First-principles data

## SiSn (Cm), at 3 GPa
DFT (LDA) results
V/N: 24.5 Å³/atom

## TiO (P-62m, No. 189), -1.6% equibiaxial strain in (10-10)
DFT-PBEsol results
V/N: 9.9 Å³/atom
experiment: unstrained TiO (Fm-3m): volume 9.11 Å³/atom (diffraction)

## W2NbC (Cmcm, No. 63)
PET-MAD-S 1.6 (machine-learned potential) results
V/N: 13.5 Å³/atom

## K2MgZnAs2 (P-4m2)
MS2 results
V/N: 25.3 Å³/atom

## Sn4AuCo (P4/mmm, No. 123)
DFT (LDA) results
V/N: 21.2 Å³/atom

## TaNi6Cd (P4/mmm)
PET-OMat-S (machine-learned potential) results
V/N: 12.6 Å³/atom

## Ga2GeS (I-42d, No. 122)
vdW-DF2 results
V/N: 25.9 Å³/atom

## CrSe2 (Cmcm, No. 63)
optPBE-vdW results
V/N: 20.3 Å³/atom